copper indium telluride (CuInTe₂) [P4/mmm] / PET-OMAD-S (machine-learned potential) / incompressibility: 60 GPa [experimental value: CuInTe2 (I-42d): bulk modulus = 36 GPa]
Zn2Ta2O7 [Fd-3m] / PBE / incompressibility: 144 GPa
Ba2TiTaO6 [P4/mmm] / MACE-MPA-0 (machine-learned potential) / incompressibility: 145 GPa
Sc4InGaN6 [C2/m] / PET-MAD-S 1.6 (machine-learned potential) / incompressibility: 203 GPa
lithium calcium gallium arsenide LiCa₄GaAs₄ [Cm] / PBE / incompressibility: 42 GPa
nickel oxide (NiO) [R-3m] / AM05 / incompressibility: 224 GPa [experimental value: bulk modulus = 173.7 GPa (298 K, Voigt-Reuss-Hill average of measured pseudocubic elastic constants)]
Ge1 Si1 [P-3m1] / PET-MAD-S 1.6 (machine-learned potential) / incompressibility: 77 GPa
indium monotelluride (InTe) [P-6m2] / revPBE+D3 / incompressibility: 33 GPa [experimental value: InTe (I4/mcm): bulk modulus = 28.7 GPa (high-pressure diffraction)]
scheelite-type sodium perrhenate / SevenNet-l3i5 (machine-learned potential) / incompressibility: 24 GPa
zirconium titanium silicide ZrTiSi₂ [Pmc2₁] / PET-OMat-S (machine-learned potential) / incompressibility: 140 GPa
Br1 I5 Sn3 [P3m1] / r²SCAN+rVV10 / incompressibility: 15 GPa
sodium gold selenide NaAuSe [P4/nmm] / PET-OMat-S (machine-learned potential) / incompressibility: 37 GPa
intermetallic RuTi [Pm-3m], constrained to the RuAl lattice / optB88-vdW / incompressibility: 292 GPa
rock salt indium nitride / PBE / incompressibility: 159 GPa [experimental value: bulk modulus = 170 GPa (rocksalt)]
yttrium scandium aluminum nitride YSc₄AlN₆ [C2] / SevenNet-l3i5 (machine-learned potential) / incompressibility: 198 GPa
titanium niobium molybdenum silicide TiNbMoSi₆ [P2] / PET-OMAD-S (machine-learned potential) / incompressibility: 164 GPa
sodium lithium sulfide NaLiS₂ [P6₃/mmc] / PBEsol / incompressibility: 33 GPa
magnesium cadmium zinc oxide Mg₄CdZnO₆ [P-3m1] / PET-OMat-S (machine-learned potential) / incompressibility: 144 GPa
germanium disulfide (GeS₂) [Pa-3] / vdW-DF-cx / incompressibility: 78 GPa [experimental value: GeS2 (amorphous): bulk modulus = 13.5 GPa]
Ga1 In1 S1 Se1 [P-6m2] / PET-OMat-S+D3(BJ) (machine-learned potential) / incompressibility: 30 GPa
lanthanum titanium iron oxide La₂TiFeO₆ [P4/mmm] / SevenNet-l3i5 (machine-learned potential) / incompressibility: 142 GPa
Ge1 O8 Si2 Sn1 [C2] / SevenNet-0 (machine-learned potential) / incompressibility: 18 GPa
face-centered cubic aluminum / r2SCAN / incompressibility: 93 GPa [experimental value: bulk modulus = 70 GPa (typical value)]
intermetallic Pd₃Fe [I4/mmm] / MEAM (force field) / incompressibility: 175 GPa [experimental value: Pd3Fe (atomically ordered cubic (Cu3Au type), Pm-3m): bulk modulus = 183 GPa (high-pressure powder neutron diffraction)]
yttrium scandium aluminum nitride Y₂Sc₂AlN₅ [R3m] / PET-OMAD-S (machine-learned potential) / incompressibility: 188 GPa
gallium arsenide (GaAs) [Fm-3m], constrained to the InAs lattice / MACE-MPA-0 (machine-learned potential) / incompressibility: 22 GPa [experimental value: unstrained GaAs (phase not stated): bulk modulus = 75.5 GPa (298 K, cubic, from single-crystal elastic constants)]
InGa2As3 [P3m1] / PET-MAD-S 1.6 (machine-learned potential) / incompressibility: 59 GPa
Br6 Cs1 Ge1 Na1 [F-43m] / PBEsol+D3 / incompressibility: 18 GPa
mercury zinc telluride Hg₂ZnTe₃ [C2] / PET-OMat-S+D3(BJ) (machine-learned potential) / incompressibility: 34 GPa
Ge7 Si1 [Pmn2₁] / GFN1-xTB (tight binding) / incompressibility: 66 GPa
indium aluminum antimonide InAl₂Sb₃ [P3m1] / PET-OMat-S (machine-learned potential) / incompressibility: 45 GPa
γ-nickel / PBEsol / incompressibility: 225 GPa [experimental value: bulk modulus = 186 GPa]